When LaSc (space group P4/mmm) (-2% biaxial strain in the (001) plane) is calculated with PBEsol, the calculated E_gap is 0.00 eV.
We ran PBE+D3(BJ) on cadmium tin oxide (CdSnO3) (space group Pnma, orthorhombic) and found that its calculated E_gap is 0.97 eV. Experimentally, it has a band gap of 3.0 eV (powder).
When SnGe4SeTe4 (space group Cm) (-3% biaxial strain in the (100) plane) is calculated with rVV10, the hole effective mass mh* harmonically averaged over directions is 0.236 mₑ, the energy difference ΔE with respect to the unstrained lattice is 6.499 meV per atom and the mean in-plane stress (negative in compression) is -0.626 GPa.
We ran PBEsol on titanium ruthenium oxide (TiRuO3) (space group R3c, rhombohedral) (-1% uniaxial deformation along [0001]) and found that its volume per atom is 10.0 Å3/atom.
When gallium aluminum nitride (GaAlN2) (space group P3m1, trigonal) is calculated with LDA, the hole effective mass mh* harmonically averaged over directions is 0.678 mₑ.
When SnGeSeTe (space group Pmn2_1, orthorhombic) (-1% uniaxial deformation along [001]) is calculated with optB88-vdW, the energy difference ΔE with respect to the unstrained lattice is 0.155 meV per atom and the stress along the uniaxial loading direction (positive for tension) is -0.155 GPa.
We ran PET-OMat-S (machine-learned potential) on ScBi2FeO6 (space group R3) (+2.25% biaxial strain in the (0001) plane, other dimensions held) (remark: not the ground state) and found that its frequency of the lowest Γ-point optical mode (negative values denote imaginary frequencies) is 68.92 1/cm.
When KCs3BrICl2 (space group P4/mmm, tetragonal) ([001], [100] shear strain component = +3%) is calculated with PBEsol, the effective mass of electrons is 0.40 mₑ.